Calculations on Ir₆FeCr (Pmma) with r2SCAN meta-GGA (remark: not the ground state) yield an atomic volume of 13.8 Å^3/atom. With PET-OMAD-S (machine-learned potential), we obtain for CdNaAs (F4̄3m) an atomic volume of 23.1 Å^3/atom. Experiment gives CdNaAs (Pnma) a volume of 22.71 Å³/atom (diffraction). With PET-MAD-S 1.6 (machine-learned potential), we obtain for AuNa₅Br₄ (C2/m) an atomic volume of 26.3 Å^3/atom. With DFT (PBEsol), we obtain for SrGeN₂ (I4̄2d) an atomic volume of 14.3 Å^3/atom. Calculations on Fe₅VC₂ (P2₁) with DFT (PBEsol) yield an atomic volume of 9.0 Å^3/atom. With r2SCAN meta-GGA, we obtain for ScCsTe₂ (Cmcm) an atomic volume of 36.3 Å^3/atom. Calculations on FeMnCo2Ni8 (P-31m) with MEAM (force field) yield an atomic volume of 11.2 Å^3/atom. With DFT (PBEsol), we obtain for Zr₃B₄ (Immm) an atomic volume of 11.8 Å^3/atom. With rev-vdW-DF2, we obtain for BiTe₂Cl₄ (P1̄) an atomic volume of 32.1 Å^3/atom. With r2SCAN+rVV10, we obtain for Mg2ZnSn5O8 (Pmm2) an atomic volume of 16.4 Å^3/atom. With MACE-MPA-0 (machine-learned potential), we obtain for SnGaY₂Ge (Cm) an atomic volume of 23.9 Å^3/atom. Calculations on HgCaBr₂ (R3̄m) with DFT (PBEsol) yield an atomic volume of 35.0 Å^3/atom.